Calculated properties

* Ti3Ga5 (Pmmm): r²SCAN V/N 15.4 A^3/atom
* SrBi2HfO6 (R3): r2SCAN+D3(BJ) wavenumber of the lowest-lying optical phonon at the Brillouin zone centre (negative if imaginary) 72.48 1/cm, average high-frequency dielectric constant 5.104, directionally averaged long-wavelength refractive index 2.259, optical anisotropy Δn (ne − no) -0.071
* In5GaAs6 (P-4m2): AM05 (remark: doubtful: it includes the strain energy of another functional's geometry) ΔEf -0.22 eV per atom
* Ni3SnN (Pm-3m), -3% isotropic strain within the (111) plane: HSE06 (remark: doubtful: the k-mesh, or the interpolation on it, may be too coarse) ΔE vs. the undeformed cell 4.278 meV/atom, average of the two in-plane principal stresses (tension taken as positive) -4.133 GPa
* LaYSe4 (C2/m): HISS bulk elastic modulus 61 GPa
* Sr2In2PAs (P-6m2): GGA-PBEsol V/N 27.5 A^3/atom
* In3Ga2P2Sb3 (C2), +0.8% biaxial strain in the (010) plane: GW (G0W0 from HSE06) computed minimum direct band gap 0.924 eV
* TaNiB4 (Cmmm): GGA-PBEsol (remark: without LO-TO splitting) highest phonon wavenumber at q = 0 (without LO–TO splitting) 1084 1/cm
* Mg2HfGeSe6 (R3): HSE06 ΔEf -0.96 eV per atom
* BaMgSe2 (Cm): LDA V/N 26.3 A^3/atom
* CaMg2Bi2 (P-3m1): PET-OMAD-S (machine-learned potential) V/N 29.5 A^3/atom [measured: volume = 29.57 Å³/atom (173 K, diffraction)]
* Ba2TiPtO6 (Fm-3m): PET-OMAD-S (machine-learned potential) shear modulus (VRH average) 91.21 GPa, modulus of elasticity (Hill average) 233.1 GPa, elastic constant C11 286.6 GPa, elastic constant C12 118.7 GPa, elastic constant C44 96.38 GPa, Poisson's ratio (Voigt–Reuss–Hill average) 0.278
* Cd4SSeTe2 (R3m): MACE-MPA-0 (machine-learned potential) ΔEf -0.53 eV per atom
* YRhCuZn (F-43m), using the YRhPdZn cell parameters: PBEsol+SOC electronic DOS in a window of about ±0.2 eV centered on the Fermi energy 0.576 states/eV per atom, avg. Fermi velocity vF 5.559 10⁵ m/s
* Co3PtSi4 (R3): GGA-PBEsol bulk elastic modulus 233 GPa
* Sc4Al3N7 (R3m): HSE06 ΔEf -1.69 eV per atom